Computed values

At the DFT-PBE level, PtSi4 [P4/nbm] (-4.5% uniaxial strain along [100]) shows a strain energy per atom of 5.604 meV atom⁻¹ and a σ_uniaxial (tensile > 0) of -1.519 GPa.
According to PET-OMat-S (machine-learned potential), rutile GeO2 [P4_2/mnm] (keeping the VO2 lattice) (remark: doubtful: it relaxed to a cell whose proportions differ from the given one's by over 8%) has a bulk modulus B0 of 153 GPa. As measured, GeO2 (rutile type, P42/mnm) has a bulk modulus of 265 GPa (K' fixed at 4, high-pressure X-ray diffraction).
According to DFT (r2SCAN), Ba3LaPb2 [Immm] has an electronic density of states near the Fermi level (within about 0.2 eV) of 0.844 states/eV per atom.
According to DFT-PBE, HfTi2N3 [C2/c] has a ρ of 8.432 g cm⁻³, a mean NN distance of 2.152 Å, a cell length a of 5.335 Å, a cell length b of 9.262 Å, a length of lattice vector c of 5.344 Å and a conventional unit cell angle β of 109.4 degrees.
At the DFT-PBEsol level, CoNiSi4 [P4/mmm] (-1.5% biaxial strain in the (001) plane) (remark: without LO-TO splitting) shows a highest optical phonon frequency at Γ of 420 cm⁻¹.
At the DFT (r2SCAN) level, karrooite (MgTi2O5) shows a volume per atom of 11.4 Å³/atom. When it is measured, the volume is 11.37 Å³/atom (diffraction).
According to MS2, Ti2NbCo8Cu [Pmm2] has an electronic density of states near the Fermi level (within about 0.4 eV) of 1.244 states/eV per atom.
At the HSE06@PBE level, PbGaAlTe4 [I222] (remark: doubtful) shows a computed lowest direct band-gap energy E_dir of 1.613 eV.
According to DFT (r2SCAN), Ge2ZrTiO8 [P2] (+0.75% biaxial strain in the (001) plane) has a distance from Ge to its farthest first-shell neighbor of 1.970 Å and a strain component in the direction normal to (001) of -0.943 %.
At the DFT (r2SCAN) level, MnFePt2 [Pmmm] shows an electronic density of states near the Fermi level (within about 0.4 eV) of 0.455 states/eV per atom and a largest on-site spin moment of 3.947 μB.
According to DFT (r2SCAN), BaSr2Nb3O9 [P-3m1] has a ρ of 6.086 g cm⁻³, a mean NN distance of 2.191 Å, a cell length a of 5.743 Å, a length of lattice vector c of 7.024 Å and an avg. NN distance at the Nb site (6 neighbors) of 2.030 Å.
According to DFT (r2SCAN), IrCu3Al8 [C222] (-1.5% biaxial strain in the (010) plane) has a volume per atom of 14.5 Å³/atom.
At the DFT-PBEsol level, Cd2AsBr [P3m1] shows a minimum optical phonon frequency ω_min at the Γ point (imaginary modes negative) of 30.74 cm⁻¹.
At the DFT-PBEsol level, CoNi4Si10 [R-3m] (at 9 GPa) shows a volume per atom of 12.2 Å³/atom.
According to DFT (LDA), Co3Ni2Si10 [C2/m] (shear strain of +6.75% between the [100] and [010] directions) has a mean NN distance of 2.269 Å, a shortest Ni nearest-neighbour distance of 2.277 Å and a distance from Ni to its farthest first-shell neighbor of 2.328 Å.
According to PBE+D3(BJ), Cu2GaAl3 [Pmmm] has an electronic density of states near the Fermi level (within about 0.2 eV) of 0.303 states/eV per atom.
According to DFT (LDA), Al4Se3S [P3m1] (on the lattice of Ga4Se3S) has a computed lowest direct band-gap energy E_dir of 1.823 eV.
According to MACE-MPA-0 (machine-learned potential), FeSi-type OsSi (under biaxial strain of +2% in the (111) plane) (remark: without LO-TO splitting) has a highest optical phonon frequency at Γ of 486 cm⁻¹.
At the GLLB-SC level, ScAgBr4 [P2/m] shows a computed bandgap of 3.24 eV.
According to DFT (r2SCAN), MnCoPd6 [P4/mmm] has a volume per atom of 14.6 Å³/atom.
At the DFT-PBEsol level, SrHfTa2O8 [Cm] (under biaxial strain of -0.75% in the (001) plane) shows a computed lowest direct band-gap energy E_dir of 3.433 eV.
According to DFT-PBE, Pb3SnTe4 [P4/mmm] has a bulk modulus B0 of 39 GPa.
According to PET-MAD-S 1.6 (machine-learned potential), PbCd2F6 [I4/mmm] (+3% biaxial strain in the (001) plane, other dimensions held) has a strain energy per atom of 16.07 meV atom⁻¹ and a direction-averaged in-plane stress σip (positive for tension) of 5.591 GPa.
According to DFT-PBE, Sc5InN6 [P2/m] has a me* of 0.28 m_e.